DFT results

Experiment gives I2O5 (P21/c) a density of 5.08 g/cm³. At the r²SCAN+D4 level, I2O5 [Cc] shows a density of 4.87 g/cm³.
According to DD-r²SCANH, MgBeO2 [P3121] has a computed band gap of 8.75 eV.
According to DD-r²SCANH, trigonal KLiSO4 has a computed band gap of 10.19 eV.
At the r²SCAN+U level, Sr2MnRuO6 [P4/mcc] shows a largest atomic moment of 3.37 μB, a magnetisation of 0.00 T, a size of the spin polarisation at Fermi level of 0.0 % and a lead of parallel spins over the best other order of -80 meV per magnetic atom.
According to r²SCAN+U, VReBr6 [P31m] has a largest atomic moment of 2.35 μB and a magnetisation of 0.00 T.
At the r²SCAN level, SrCrAsF [P4/nmm] shows an energy of formation of -2.05 eV per atom.
At the r²SCAN level, Li4UZrN4 [P2/m] shows a net moment of 0.00 μB per atom.
According to r²SCAN, LiBC [P63/mmc] has a computed least direct gap of 0.18 eV.
At the r²SCAN level, Cr2Ir3 [P-3m1] (spin polarisation off) shows a bulk modulus of 334 GPa.
At the r²SCAN+rVV10 level, LiCoSeCl [P4/nmm] shows a lead of parallel spins over the best other order of -27 meV per magnetic atom.
As measured, CsIO3 (cubic, Pm-3m) has a density of 4.85 g/cm³. At the r²SCAN+rVV10 level, CsIO3 [R3m] shows a density of 5.19 g/cm³, an energy above competing phases of -89 meV/atom and a cohesive energy of 3.25 eV/atom.
At the r²SCAN0 level, Cs2CaMgF6 [R-3m] shows an energy of formation of -3.69 eV per atom.
At the r²SCAN level, Sr2NiOsO6 [P21/c] shows a net moment of 0.40 μB per atom.
According to LAK, LiBeP [P4/nmm] has an energy of formation of -0.62 eV per atom.
At the r²SCAN level, FeCoIrAl [P4/nmm] shows an energy of formation of -0.55 eV per atom.
At the r²SCAN level, Rb4Na2Pd3H6 [I4/mmm] shows a volume of 20.7 Å³ per atom.
In the lab, MgTiO3 (R-3) shows a formation enthalpy of -1570 kJ/mol, or -3.26 eV/atom (298 K, Kubaschewski's thermochemical tables). At the r²SCAN+rVV10 level, geikielite (MgTiO3) shows an energy of formation of -3.29 eV per atom.
At the r²SCAN+rVV10 level, PbCr2O8 [P-3m1] shows a volume of 13.7 Å³ per atom.
Experiment gives Co3Sn2S2 (R-3m) a volume of 15.54 Å³/atom (diffraction). At the r²SCAN level, shandite-type Co3Sn2S2 shows a volume of 15.4 Å³ per atom.
According to GGA-PBE, Ta4PtSi [P4/mcc] has an energy of formation of -0.47 eV per atom.
At the r²SCAN level, K2PbNi2(CN)4 [I4/mmm] (remark: the magnetic order is undecided) shows a largest atomic moment of 0.05 μB, a magnetisation of 0.00 T, a size of the spin polarisation at Fermi level of 11 % and a lead of parallel spins over the best other order of 1 meV per magnetic atom.
According to PBEsol+DMFT at 600 K with a fixed double counting, BaMnGa [P4/nmm] (double counting: fixed, kelvin: 600) has a magnetic ions' share of the states at the poorer edge of the gap by DMFT, taken as 0 if there is no gap or a wide band sets it of 0.0 %.
At the r²SCAN level, L11 PtCu shows a net moment of 0.00 μB per atom.
According to r²SCAN+rVV10, GdRhF6 [R-3] has an energy of formation of -3.05 eV per atom.